Simulation summary

| Compound | Symmetry | Method | Result | experiment |
|---|---|---|---|---|
| Nb5Ga3 | I4/mcm | AM05 | lattice parameter along the a axis 10.234 Å; c-axis lattice parameter 5.013 Å | a = 10.301, c = 5.06 Å (diffraction) |
| Yb2Ti2O7 | Fd-3m | r2SCAN+D3 | spin moment of ytterbium 0.90 μB | ordered moment 0.87 μB (for Yb, neutron powder diffraction) |